SrCa2Au3 in P4/mmm, tetragonal / PET-MAD-S 1.6 (machine-learned potential) / arithmetic mean of the Voigt and Reuss shear moduli: 22.28 GPa / E_VRH: 58.07 GPa / elastic tensor component C11: 76.73 GPa / elastic tensor component C12: 35.45 GPa / elastic tensor component C13: 34.98 GPa / elastic tensor component C33: 77.77 GPa
AgAl8 in I4/mmm, tetragonal / EAM (force field) / arithmetic mean of the Voigt and Reuss shear moduli: 26.31 GPa / E_VRH: 71.61 GPa / elastic tensor component C11: 123.8 GPa / elastic tensor component C12: 63.19 GPa / elastic tensor component C13: 71.41 GPa / elastic tensor component C33: 113.6 GPa
TaNb2 in Cmmm, orthorhombic / PET-MAD-S 1.6 (machine-learned potential) / arithmetic mean of the Voigt and Reuss shear moduli: 21.89 GPa / E_VRH: 61.76 GPa / Voigt-Reuss-Hill Poisson ratio ν_VRH: 0.411 / polycrystalline longitudinal elastic wave velocity vl: 3.608 km s⁻¹ / speed of sound (shear waves, polycrystal): 1.402 km s⁻¹ / Debye temperature (elastic): 179.8 K
YZr3Al8 in P3m1, trigonal / MACE-MPA-0 (machine-learned potential) / arithmetic mean of the Voigt and Reuss shear moduli: 74.03 GPa / E_VRH: 183.2 GPa / elastic tensor component C11: 224.2 GPa / elastic tensor component C12: 67.07 GPa / elastic tensor component C13: 65.54 GPa / elastic tensor component C33: 201.5 GPa
MoPt8 in I4/mmm, tetragonal / PET-OMat-S (machine-learned potential) / arithmetic mean of the Voigt and Reuss shear moduli: 78.81 GPa / E_VRH: 213.7 GPa / elastic tensor component C11: 353.4 GPa / elastic tensor component C12: 170.3 GPa / elastic tensor component C13: 213.4 GPa / elastic tensor component C33: 323.0 GPa
TaFeGe in P-62m, hexagonal / SevenNet-0 (machine-learned potential) / arithmetic mean of the Voigt and Reuss shear moduli: 41.17 GPa / E_VRH: 115.3 GPa / elastic tensor component C11: 232.0 GPa / elastic tensor component C12: 170.8 GPa / elastic tensor component C13: 174.7 GPa / elastic tensor component C33: 223.4 GPa
CaZrO3 in R-3, rhombohedral / SevenNet-0 (machine-learned potential) / arithmetic mean of the Voigt and Reuss shear moduli: 51.85 GPa / E_VRH: 135.7 GPa / elastic tensor component C11: 222.3 GPa / elastic tensor component C12: 111.3 GPa / elastic tensor component C13: 70.06 GPa / elastic tensor component C33: 149.9 GPa; vs experimental value: CaZrO3 (Pnma): Young's modulus 180 GPa (ceramic)
Y3RuIn3Ge2 in P-62m, hexagonal / PET-OMAD-S (machine-learned potential) / arithmetic mean of the Voigt and Reuss shear moduli: 46.33 GPa / E_VRH: 117.5 GPa / elastic tensor component C11: 135.2 GPa / elastic tensor component C12: 44.08 GPa / elastic tensor component C13: 69.73 GPa / elastic tensor component C33: 124.3 GPa
AlGa7P4As4 in P-1, triclinic / PET-OMat-S (machine-learned potential) / arithmetic mean of the Voigt and Reuss shear moduli: 14.68 GPa / E_VRH: 41.25 GPa / highest phonon frequency at q = 0 for the cell used in the calculation: 297.1 cm-1 / alloy formation enthalpy from the C2/m parent compounds Al2PAs and Ga2PAs: 3.704 meV/atom / Voigt-Reuss-Hill Poisson ratio ν_VRH: 0.405 / polycrystalline longitudinal elastic wave velocity vl: 4.172 km s⁻¹
Cd3Hg2STe4 in R3m / Stillinger-Weber (force field) / arithmetic mean of the Voigt and Reuss shear moduli: 19.72 GPa / E_VRH: 51.77 GPa / elastic tensor component C11: 74.26 GPa / elastic tensor component C12: 32.58 GPa / elastic tensor component C13: 30.53 GPa / elastic tensor component C33: 78.24 GPa
SrNi2Mg3 in P6/mmm, hexagonal / PET-OMat-S (machine-learned potential) / arithmetic mean of the Voigt and Reuss shear moduli: 26.48 GPa / E_VRH: 67.40 GPa / elastic tensor component C11: 74.92 GPa / elastic tensor component C12: 28.62 GPa / elastic tensor component C13: 39.49 GPa / elastic tensor component C33: 82.37 GPa
Ag8Ga2Sb in C2/m / MACE-MPA-0 (machine-learned potential) / arithmetic mean of the Voigt and Reuss shear moduli: 15.51 GPa / E_VRH: 43.29 GPa / highest phonon frequency at q = 0 for the cell used in the calculation: 135.4 cm-1 / Voigt-Reuss-Hill Poisson ratio ν_VRH: 0.396 / polycrystalline longitudinal elastic wave velocity vl: 3.127 km s⁻¹ / speed of sound (shear waves, polycrystal): 1.300 km s⁻¹
LaCo2GeN in Cmcm / MACE-MPA-0 (machine-learned potential) / arithmetic mean of the Voigt and Reuss shear moduli: 55.30 GPa / E_VRH: 143.0 GPa / Voigt-Reuss-Hill Poisson ratio ν_VRH: 0.293 / polycrystalline longitudinal elastic wave velocity vl: 4.862 km s⁻¹ / speed of sound (shear waves, polycrystal): 2.630 km s⁻¹ / Debye temperature (elastic): 360.3 K
Fe6Co in R-3, rhombohedral / EAM (force field) / arithmetic mean of the Voigt and Reuss shear moduli: 77.78 GPa / E_VRH: 203.4 GPa / elastic tensor component C11: 310.4 GPa / elastic tensor component C12: 122.0 GPa / elastic tensor component C13: 95.05 GPa / elastic tensor component C33: 340.1 GPa
Na2NiSe2 in Cmc21, orthorhombic / r²SCAN / arithmetic mean of the Voigt and Reuss shear moduli: 16.78 GPa / E_VRH: 44.01 GPa / highest phonon frequency at q = 0 for the cell used in the calculation: 286.4 cm-1 / Voigt-Reuss-Hill Poisson ratio ν_VRH: 0.311 / polycrystalline longitudinal elastic wave velocity vl: 3.861 km s⁻¹ / speed of sound (shear waves, polycrystal): 2.022 km s⁻¹
La2Ag2O5 in C2/m, monoclinic / SevenNet-0 (machine-learned potential) / arithmetic mean of the Voigt and Reuss shear moduli: 30.88 GPa / E_VRH: 81.88 GPa / Voigt-Reuss-Hill Poisson ratio ν_VRH: 0.326 / polycrystalline longitudinal elastic wave velocity vl: 4.202 km s⁻¹ / speed of sound (shear waves, polycrystal): 2.136 km s⁻¹ / Debye temperature (elastic): 285.0 K
ZrNb2Pt in Ama2, orthorhombic / PET-OMAD-S (machine-learned potential) / arithmetic mean of the Voigt and Reuss shear moduli: 71.77 GPa / E_VRH: 189.1 GPa / highest phonon frequency at q = 0 for the cell used in the calculation: 260.3 cm-1 / alloy formation enthalpy from the Pm-3n parent compounds Nb3Pt and Zr3Pt: 8.096 meV/atom / Voigt-Reuss-Hill Poisson ratio ν_VRH: 0.318 / polycrystalline longitudinal elastic wave velocity vl: 4.920 km s⁻¹
Nb3Te in Pm-3n / PET-OMAD-S (machine-learned potential) / arithmetic mean of the Voigt and Reuss shear moduli: 92.84 GPa / E_VRH: 236.2 GPa / elastic tensor component C11: 318.0 GPa / elastic tensor component C12: 100.1 GPa / elastic tensor component C44: 83.41 GPa / Voigt-Reuss-Hill Poisson ratio ν_VRH: 0.272
VNbO4 in Pmma, orthorhombic / PET-OMat-S (machine-learned potential) / arithmetic mean of the Voigt and Reuss shear moduli: 24.58 GPa / E_VRH: 67.85 GPa / Voigt-Reuss-Hill Poisson ratio ν_VRH: 0.380 / polycrystalline longitudinal elastic wave velocity vl: 6.497 km s⁻¹ / speed of sound (shear waves, polycrystal): 2.856 km s⁻¹ / Debye temperature (elastic): 359.2 K
CaLa2Zn in P4mm, tetragonal / PET-MAD-S 1.6 (machine-learned potential) / arithmetic mean of the Voigt and Reuss shear moduli: 13.33 GPa / E_VRH: 33.96 GPa / elastic tensor component C11: 40.79 GPa / elastic tensor component C12: 14.50 GPa / elastic tensor component C13: 20.30 GPa / elastic tensor component C33: 32.95 GPa
W2S5O in I4/mmm, tetragonal / r²SCAN / arithmetic mean of the Voigt and Reuss shear moduli: 46.93 GPa / E_VRH: 124.2 GPa / Voigt-Reuss-Hill Poisson ratio ν_VRH: 0.323 / polycrystalline longitudinal elastic wave velocity vl: 6.043 km s⁻¹ / speed of sound (shear waves, polycrystal): 3.088 km s⁻¹ / Debye temperature (elastic): 362.5 K
RbCdSbBr6 in P312, trigonal / r²SCAN / arithmetic mean of the Voigt and Reuss shear moduli: 4.77 GPa / E_VRH: 12.71 GPa / elastic tensor component C11: 26.87 GPa / elastic tensor component C12: 15.00 GPa / elastic tensor component C13: 9.82 GPa / elastic tensor component C33: 10.49 GPa
Y2Sc8AlGaN12 in Cm, monoclinic / GGA-PBEsol (remark: doubtful: it relaxed to a cell whose proportions differ from the given one's by over 8%) / arithmetic mean of the Voigt and Reuss shear moduli: 135.2 GPa / E_VRH: 332.8 GPa / alloy formation enthalpy from the P3m1 parent compounds YSc4GaN6 and YSc4AlN6: 0.180 meV/atom / Voigt-Reuss-Hill Poisson ratio ν_VRH: 0.231 / polycrystalline longitudinal elastic wave velocity vl: 8.858 km s⁻¹ / speed of sound (shear waves, polycrystal): 5.239 km s⁻¹
C in Fd-3m, cubic / DFT-LDA / arithmetic mean of the Voigt and Reuss shear moduli: 540.4 GPa / E_VRH: 1170 GPa / elastic tensor component C11: 1098 GPa / elastic tensor component C12: 150.8 GPa / elastic tensor component C44: 590.2 GPa / Voigt-Reuss-Hill Poisson ratio ν_VRH: 0.082; vs experimental value: shear modulus 536 GPa (diamond, treated as isotropic solid), Young's modulus 1000 GPa (diamond), C11 1080 GPa (diamond), C12 125 GPa (diamond, single crystal, 298 K, adiabatic), C44 578 GPa (single crystal, 300 K), Poisson's ratio 0.069 (diamond, CVD diamond)
BaMnFeP2 in I-4m2, tetragonal / MACE-MPA-0 (machine-learned potential) / arithmetic mean of the Voigt and Reuss shear moduli: 47.31 GPa / E_VRH: 119.8 GPa / elastic tensor component C11: 154.0 GPa / elastic tensor component C12: 40.88 GPa / elastic tensor component C13: 67.27 GPa / elastic tensor component C33: 111.9 GPa
Cu5NiAl6 in P2/m, monoclinic / MACE-MPA-0 (machine-learned potential) (remark: doubtful: it relaxed to a cell whose proportions differ from the given one's by over 8%) / arithmetic mean of the Voigt and Reuss shear moduli: 42.39 GPa / E_VRH: 114.4 GPa / highest phonon frequency at q = 0 for the cell used in the calculation: 327.2 cm-1 / Voigt-Reuss-Hill Poisson ratio ν_VRH: 0.350 / polycrystalline longitudinal elastic wave velocity vl: 5.673 km s⁻¹ / speed of sound (shear waves, polycrystal): 2.728 km s⁻¹
zinc-blende ZnS in F-43m / PET-OMAD-S (machine-learned potential) / arithmetic mean of the Voigt and Reuss shear moduli: 33.28 GPa / E_VRH: 87.09 GPa / elastic tensor component C11: 102.4 GPa / elastic tensor component C12: 62.42 GPa / elastic tensor component C44: 46.85 GPa / Voigt-Reuss-Hill Poisson ratio ν_VRH: 0.308; vs experimental value: shear modulus 31.2 GPa (β), Young's modulus 74.5 GPa (Cleartran grade), C11 104.6 GPa (cubic, 293 K), C12 65 GPa (cubic, single crystal), C44 44.3 GPa (zincblende, single crystal, 298 K), Poisson's ratio 0.29 (sphalerite, CVD material)
In5P4Sb in I-4 / GFN1-xTB (tight binding) / arithmetic mean of the Voigt and Reuss shear moduli: 20.34 GPa / E_VRH: 55.11 GPa / elastic tensor component C11: 85.47 GPa / elastic tensor component C12: 49.36 GPa / elastic tensor component C13: 54.25 GPa / elastic tensor component C33: 82.92 GPa
InAlS3 in Cmc21, orthorhombic / PET-OMat-S+D3(BJ) (machine-learned potential) / arithmetic mean of the Voigt and Reuss shear moduli: 14.58 GPa / E_VRH: 38.99 GPa / Voigt-Reuss-Hill Poisson ratio ν_VRH: 0.337
Ta3Cr in P4/mmm, tetragonal / MACE-MPA-0 (machine-learned potential) / arithmetic mean of the Voigt and Reuss shear moduli: 66.65 GPa / E_VRH: 182.3 GPa / elastic tensor component C11: 355.6 GPa / elastic tensor component C12: 184.0 GPa / elastic tensor component C13: 173.2 GPa / elastic tensor component C33: 304.6 GPa
CaMg5Se6 in C2/m / PET-MAD-S 1.6 (machine-learned potential) / arithmetic mean of the Voigt and Reuss shear moduli: 41.72 GPa / E_VRH: 102.4 GPa / Voigt-Reuss-Hill Poisson ratio ν_VRH: 0.227 / polycrystalline longitudinal elastic wave velocity vl: 5.369 km s⁻¹ / speed of sound (shear waves, polycrystal): 3.190 km s⁻¹ / Debye temperature (elastic): 378.5 K
InAl4PSb4 in I-4, tetragonal / PET-OMAD-S (machine-learned potential) / arithmetic mean of the Voigt and Reuss shear moduli: 26.93 GPa / E_VRH: 69.21 GPa / elastic tensor component C11: 83.34 GPa / elastic tensor component C12: 35.21 GPa / elastic tensor component C13: 41.76 GPa / elastic tensor component C33: 78.28 GPa